DFT results

matlockite-type BaFBr
functional: LDA
theoretical smallest direct gap: 4.559 eV
expt.: band gap 8.3 eV (excitation spectrum threshold)

tetragonal Cu2GaVS4 in I-4
functional: HSE
remark: doubtful: it includes the strain energy of another functional's geometry
energy of formation: -0.82 eV/atom

tetragonal KSrP in P4/nmm
functional: AM05
energy of formation: -0.75 eV/atom

orthorhombic GaIn3AlN5 in Imm2
functional: HSE
longitudinal speed of sound in a polycrystal: 6.520 km/s
transverse speed of sound in a polycrystal: 3.491 km/s
elastic Debye temperature: 487.9 K

Pt4CuZn3 in I4/mmm
functional: rev-vdW-DF2
density of states within about 0.2 eV of the Fermi level: 0.273 states/eV per atom

trigonal Ba2PbMnO6 in P-3m1, spiral magnetic structure, 120° turn angle
functional: LDA+U
largest spin moment on one atom: 3.023 μB

V2Sn3Se10 in P-3m1, at 2 GPa
functional: PBEsol+DMFT
largest lasting moment of a d shell in the paramagnet: 1.221 μB
largest instantaneous moment of a d shell: 2.081 μB
mass enhancement of the quasiparticles: 2.009

monoclinic Co2Pt3 in C2/m
functional: GGA-PBEsol
net moment: 0.96 μB/atom